PBE run on CrP in P63/mmc, initialized in the NiAs-type phase finished: volume = 12.3 Å³/atom; vs experimental value: CrP (Pnma): volume 12.47 Å³/atom (diffraction)
PBE run on Al3PAs2 in P3m1, using the Ga3PAs2 cell parameters finished: mean distance to the nearest neighbour = 2.435 Å, mean distance from the Al site to its 4 nearest neighbours = 2.454 Å
MACE-MPA-0 (machine-learned potential) run on TiSnS2Se2, sheet finished: energy of formation = -0.60 eV/atom
r2SCAN run on Al4P3As in R3m, +3% [0001]/[11-20] shear strain finished: hole mass (harmonic mean over directions) = 0.359 m_e
rSCAN run on CoAg in P-6m2, using the CoCu cell parameters finished: density of states within about 0.2 eV of the Fermi level = 0.503 states/eV per atom, mean Fermi velocity = 5.684 10⁵ m/s, spin polarisation near the Fermi level = -52.41 %, largest spin moment on one atom = 1.819 μB
GFN1-xTB (tight binding) run on Ge3C in P63mc finished: elastic constant C44 = 35.59 GPa, Poisson's ratio (Hill average) = 0.350, Vickers hardness (empirical estimate) = 4.772 GPa, longitudinal speed of sound in a polycrystal = 5.166 km/s, transverse speed of sound in a polycrystal = 2.480 km/s, elastic Debye temperature = 313.5 K
AM05 run on ZrN in Fm-3m, using the TiN cell parameters finished: bulk modulus = 665 GPa; vs experimental value: unstrained ZrN (cubic rocksalt, Fm-3m): bulk modulus 249 GPa
PBEsol run on HfZr3O8 in Pmmm finished: energy of formation = -3.48 eV/atom